Simulation summary

formula; space group; case; functional; remark; result; expt.
Os₂Rh₅Cu; I4/mmm, #139; -; PET-OMat-S (machine-learned potential); -; "stiffness matrix element C44 150.0 GPa; highest zone-center phonon frequency of the computed cell 226.0 cm-1; ν_H 0.282; longitudinal wave velocity of the polycrystalline aggregate 5.453 km s⁻¹; aggregate shear-wave velocity V_S 3.006 km s⁻¹; Θ_D (elastic) 414.8 K"; -
LaMnTiSn2; I-4m2; -; MACE-MPA-0 (machine-learned potential); -; average volume per atom 23.6 Å³/atom; -
C2H6N10S2; P-1; -; rVV10; without LO-TO splitting; highest Γ-point phonon frequency 2914 cm-1; -
SrPtAu₄; P-6m2, #187; -; SevenNet-l3i5 (machine-learned potential); -; formation energy -0.44 eV atom⁻¹; -
C9H8BrNO2; P-1; at 4 GPa; r²SCAN+D4; -; average volume per atom 8.6 Å³/atom; C9H8BrNO2 (P-1) at ambient pressure: volume 11.08 Å³/atom (296 K, diffraction)
Ti2PtS6; P-3m1; -; HSE06+D3(BJ); -; calculated bandgap 0.45 eV; -
Ca₅P₈; C2/m, #12; +2% biaxial strain in the (001) plane, other dimensions held; MVS; -; calculated lowest direct band-gap energy E_dir 1.722 eV; -
ordered Au₂Sn₀.₅Ge₀.₅Sb; Imma, #74; Imma order with 46% unlike pairs; DFT-HSE06; doubtful: it includes the strain energy of another functional's geometry; formation energy 0.06 eV atom⁻¹; -
C₂H₆Cl₅SeTa; Cmc2₁, #36; -; HSE06+D3; -; average volume per atom 18.1 Å³/atom; -
Ba₂MnB₂O₆; R-3m, #166; -; r²SCAN+rVV10; not the ground state; net magnetic moment μ 0.45 μ_B/atom; -
kesterite CZTSe; I-4, #82; +1.5% shear strain between [100] and [001]; DFT-HSE06; -; calculated bandgap 0.78 eV; unstrained Cu2ZnSnSe4 (I-4): band gap 1.0 eV (direct)
ordered In₀.₂Ga₀.₄Al₀.₄P; I-4m2, #119; -4.5% biaxial strain in the (001) plane, other dimensions held; DFT-PBEsol; doubtful; "mean high-frequency relative permittivity 9.506; direction-averaged n(0) 3.083"; -
CrMnPt₄Al₂; P4/mmm, #123; on the lattice of CrMnRh4Al2; PBEsol+DMFT; -; "largest persistent d-electron local moment in the paramagnet 3.792 μ_B; largest instantaneous d-shell magnetic moment 3.957 μ_B"; -
KAgHgS2; C2/m; +1.5% biaxial strain in the (010) plane; DFT-HSE06; -; "calculated lowest direct band-gap energy E_dir 1.197 eV; strain energy per atom 0.924 meV atom⁻¹; average in-plane stress (σ_xx + σ_yy)/2 (tensile > 0) 0.419 GPa"; -
Mo₂NbVSe₈; Pmm2, #25; -; DFT (LDA); -; "DOS near E_F (about ±0.4 eV) 0.599 states/eV per atom; highest spin moment of any atom 0.000 μ_B"; -
Rh₄PtNi; Pm, #6; -; DFT-r2SCAN; -; average volume per atom 13.8 Å³/atom; -